{"compound": "Be2LiRbF6", "space_group": "P1, no. 1", "method": "r²SCAN+rVV10", "calculated bandgap [eV]": 8.53}
{"compound": "ZnKSb", "space_group": "P63/mmc, no. 194", "method": "evGW0", "calculated bandgap [eV]": 1.49}
{"compound": "Sc3SbO6", "space_group": "P-3, no. 147", "method": "r²SCAN+D4", "calculated bandgap [eV]": 3.66}
{"compound": "NH2F7", "space_group": "Cmm2", "method": "r²SCAN+rVV10", "calculated bandgap [eV]": 4.30}
{"compound": "AgRbF6", "space_group": "R-3, no. 148", "method": "HSE06", "calculated bandgap [eV]": 3.68}
{"compound": "SbOI", "space_group": "Cmce, no. 64", "method": "HSE06 with spin-orbit coupling", "calculated bandgap [eV]": 1.94}
{"compound": "HgLa2Te", "space_group": "I4/mmm, no. 139", "method": "r²SCAN+rVV10", "calculated bandgap [eV]": 0.00}
{"compound": "Bi2TeS2", "space_group": "R3m, no. 160", "method": "HSE06", "calculated bandgap [eV]": 1.21}
{"compound": "ThWO7Te", "space_group": "P21/c, no. 14", "method": "an optimally tuned hybrid with spin-orbit coupling", "calculated bandgap [eV]": 5.05}
{"compound": "H5O2F", "space_group": "C2, no. 5", "method": "r²SCAN+rVV10", "calculated bandgap [eV]": 6.57}
{"compound": "HoOI", "space_group": "P4/nmm, no. 129", "method": "HSE06", "remark": "4f levels left out", "calculated bandgap [eV]": 4.41}
{"compound": "K2Te2Se", "space_group": "Immm", "method": "HSE06", "calculated bandgap [eV]": 1.05}
{"compound": "BiSc2As", "space_group": "P63/mmc, no. 194", "method": "r2SCAN", "calculated bandgap [eV]": 0.00}
{"compound": "CsTlMoO4", "space_group": "I-4", "method": "HSE06", "calculated bandgap [eV]": 4.23}
{"compound": "Bi2Zn2LiNa", "space_group": "P-3m1, no. 164", "method": "HSE06", "calculated bandgap [eV]": 0.00}
{"compound": "Be2CoAs", "space_group": "P4/nmm, no. 129", "method": "r2SCAN", "calculated bandgap [eV]": 0.00}
{"compound": "SnLi2O3", "space_group": "C2/c, no. 15", "method": "evGW0", "calculated bandgap [eV]": 5.66}
{"compound": "NaAu3S2", "space_group": "R-3m", "method": "r2SCAN", "calculated bandgap [eV]": 3.05}
{"compound": "cubic antiperovskite Na3HSe", "method": "HSE06", "calculated bandgap [eV]": 3.90}
{"compound": "SbF3", "space_group": "Ama2, no. 40", "method": "HSE06", "calculated bandgap [eV]": 5.86, "observed": "optical gap = 4.3 eV (UV-vis-NIR absorption edge)"}
{"compound": "Lu2TeO6", "space_group": "P42/mnm", "method": "HSE06", "calculated bandgap [eV]": 4.70}
{"compound": "BaIO6N", "space_group": "Cm, no. 8", "method": "r²SCAN+rVV10", "calculated bandgap [eV]": 3.43}
{"compound": "AuTi2C MAX phase", "method": "r2SCAN", "calculated bandgap [eV]": 0.00}
{"compound": "2H-MoTe2", "space_group": "P63/mmc, no. 194", "method": "DD-r²SCANH with spin-orbit coupling", "calculated bandgap [eV]": 1.16, "observed": "band gap = 0.96 eV (2H (alpha), 77 K, scanning tunneling spectroscopy)"}